Relaxed structures from a DFT study of SiGe (F-43m) with Se on 3.12% of the Si sites (7.3×10²⁰ cm⁻³); ordered alloy, periodic array of neutral dopants, at the undoped r2SCAN lattice

They can include metastable forms, forms that only their symmetry keeps from distorting, and reference structures, such as a clean host or a free molecule. Many lattices were held, and may come from another functional.

A doped cell (32 Ge, 1 Se and 31 Si atoms), relaxed in r2SCAN on the undoped crystal's lattice:
64
Lattice="11.0936 0 0 0 11.0936 0 0 0 11.0936" pbc="T T T"
Ge 2.771 2.77 0.005
Ge 8.358 2.813 0.012
Ge 11.084 5.545 0.01
Ge 5.586 5.585 0.012
Ge 8.319 8.31 0.01
Ge 5.544 11.091 0.005
Si 1.382 1.39 1.395
Si 6.982 1.384 1.361
Si 4.157 4.208 1.361
Si 9.667 4.25 1.426
Si 1.384 6.945 1.375
Si 7.024 6.894 1.426
Si 4.163 9.702 1.395
Si 9.718 9.704 1.375
Ge 5.405 2.632 2.657
Ge 11.082 2.813 2.735
Ge 5.586 8.308 2.735
Ge 2.754 5.548 2.773
Ge 11.084 8.31 2.775
Ge 2.736 11.056 2.772
Ge 8.321 11.074 2.773
Ge 8.188 5.415 2.905
Si 9.733 1.384 4.112
Si 9.667 6.894 4.07
Si 4.157 6.959 4.112
Si 4.099 1.326 4.172
Si 1.371 4.158 4.162
Si 1.364 9.685 4.158
Si 6.932 9.691 4.162
Se 6.347 3.573 4.747
Ge 2.756 2.775 5.545
Ge 11.082 5.585 5.508
Ge 2.771 8.316 5.55
Ge 8.358 8.308 5.508
Ge 5.549 11.077 5.545
Ge 11.089 11.091 5.55
Ge 8.436 2.632 5.688
Ge 5.405 5.663 5.688
Si 1.378 1.387 6.933
Si 9.733 4.208 6.936
Si 1.382 6.926 6.93
Si 6.982 6.959 6.936
Si 4.16 9.699 6.933
Si 9.699 9.702 6.93
Si 6.921 1.326 6.995
Si 4.099 4.148 6.995
Ge 2.775 0.001 8.319
Ge 5.549 2.775 8.337
Ge 11.089 2.77 8.323
Ge 8.321 5.548 8.339
Ge 0.005 8.325 8.309
Ge 5.544 8.316 8.323
Ge 2.736 5.548 8.358
Ge 8.322 11.056 8.358
Si 4.16 1.387 9.715
Si 9.699 1.39 9.712
Si 1.364 4.162 9.729
Si 6.932 4.158 9.723
Si 4.163 6.926 9.712
Si 9.718 6.945 9.71
Si 1.388 9.709 9.705
Si 6.936 9.685 9.729
Ge 0.005 0.012 11.089
Ge 2.785 8.325 11.089

A doped cell (32 Ge, 1 Se and 31 Si atoms), relaxed in r2SCAN on the undoped crystal's lattice:
64
Lattice="11.0936 0 0 0 11.0936 0 0 0 11.0936" pbc="T T T"
Ge 0.006 0.008 0.001
Ge 2.776 8.322 -0.001
Si 1.395 1.39 1.388
Si 6.947 1.369 1.366
Si 4.146 4.177 1.366
Si 9.729 4.151 1.364
Si 1.386 6.936 1.383
Si 6.924 6.955 1.365
Si 4.162 9.713 1.383
Si 9.712 9.709 1.384
Ge 5.434 2.66 2.658
Ge 8.44 5.666 2.655
Ge 0.007 2.776 2.772
Ge 2.771 5.55 2.77
Ge 0.009 8.329 2.769
Ge 5.548 8.328 2.769
Ge 2.773 11.09 2.772
Ge 8.322 11.09 2.771
Si 9.728 1.369 4.145
Si 4.145 6.954 4.145
Si 4.145 1.369 4.175
Si 1.391 4.162 4.158
Se 6.936 4.161 4.158
Si 9.731 6.955 4.172
Si 1.392 9.707 4.157
Si 6.937 9.707 4.158
Ge 2.77 2.773 5.548
Ge 0.014 5.551 5.546
Ge 2.771 8.326 5.546
Ge 8.325 8.327 5.546
Ge 0.011 11.087 5.543
Ge 5.55 11.085 5.547
Ge 8.437 2.66 5.66
Ge 5.434 5.663 5.66
Si 1.385 1.386 6.933
Si 9.729 4.177 6.948
Si 1.393 6.938 6.935
Si 4.16 9.705 6.934
Si 9.711 9.713 6.932
Si 6.923 1.369 6.951
Si 4.144 4.149 6.951
Si 6.948 6.954 6.951
Ge 2.775 0.002 8.319
Ge 0.006 2.775 8.323
Ge 5.548 2.774 8.324
Ge 2.77 5.549 8.324
Ge 8.323 5.549 8.324
Ge 0.001 8.322 8.319
Ge 5.548 8.328 8.324
Ge 8.324 11.091 8.324
Si 4.161 1.387 9.709
Si 9.711 1.389 9.703
Si 1.391 4.159 9.704
Si 6.936 4.161 9.705
Si 4.161 6.937 9.701
Si 9.71 6.936 9.708
Si 1.388 9.71 9.706
Si 6.938 9.707 9.703
Ge 2.772 2.775 11.088
Ge 8.323 2.775 11.087
Ge 0.012 5.549 11.083
Ge 5.55 5.552 11.083
Ge 8.326 8.329 11.087
Ge 5.55 11.087 11.082
